Computed values

When LiNbO3-type LiTaO3 is calculated with vdW-DF2, the V/N is 11 Å3/atom. In experiments on it, the volume is 10.57 Å³/atom (293 K, diffraction).

We ran GGA-PBEsol on CdHgZn2Se3S [Pm] and found that its V/N is 24 Å3/atom.

When ScIn6GaO12 [R3] is calculated with MACE-MPA-0 (machine-learned potential), the V/N is 13 Å3/atom.

We ran MACE-MPA-0+D3(BJ) (machine-learned potential) on Hf3Ge3N4O6 [Amm2] and found that its V/N is 13 Å3/atom.